Calculated properties

compound, symmetry, case, experiment, theory, remark, result
FeO8Os2V, Cmcm, -, -, PBE+U, -, average volume per atom 11 Å³/atom
Li2NbPO6, R3, -, -, DFT (PBE), -, B_0 91 GPa
marcasite-type RuSb2, Pnnm, -1% biaxial strain in the (001) plane, unstrained RuSb2 (Pnnm): volume 21.05 Å³/atom (diffraction), DFT (PBEsol), -, average volume per atom 21 Å³/atom
Cl2MoP2W, P-6m2, under an applied pressure of 6 GPa, -, PBE+D3(BJ), -, average volume per atom 16 Å³/atom
Al2GaN4Sc, P-42m, +1.6% biaxial strain parallel to (001), -, DFT (PBEsol), -, average volume per atom 12 Å³/atom
BaSe3V, P63/mmc, (0001)-layered antiferromagnetic order, -, DFT-LDA, doubtful: it includes the strain energy of another functional's geometry, ΔE with respect to the FM-initialized state 9.97 meV per V atom
Ge3Pb, P-4m2, -, -, SevenNet-l3i5 (machine-learned potential), -, VRH shear modulus G 13.75 GPa; Young's modulus E in the Hill approximation 37.79 GPa; elastic stiffness coefficient c11 66.18 GPa; elastic stiffness coefficient c12 38.90 GPa; elastic stiffness coefficient c13 41.82 GPa; elastic stiffness coefficient c33 73.37 GPa
LiAsF6, R-3, +3.38% shear strain between [11-20] and [1-100], -, DFT (PBEsol), -, min. optical phonon freq. at Γ (imag. as negative) 80.76 cm-1; average electronic part of the relative permittivity 2.059; isotropically averaged refractive index n(λ → ∞) 1.435
cubic NaTaO3, Pm-3m, -, volume 12.15 Å³/atom (diffraction), DFT (PBE), -, average volume per atom 13 Å³/atom
Mo3S8W, Imm2, -0.5% biaxial strain parallel to (010), -, PBE+D3(BJ), -, computed lowest direct bandgap 1.456 eV
Mg2GeSiO6, R3, -, -, HSE03, -, computed lowest direct bandgap 6.446 eV
NbO6Pb2Sn, P4/mmm, under an applied pressure of 10 GPa, -, DFT-LDA, -, (V − V_0)/V_0 -5.269 %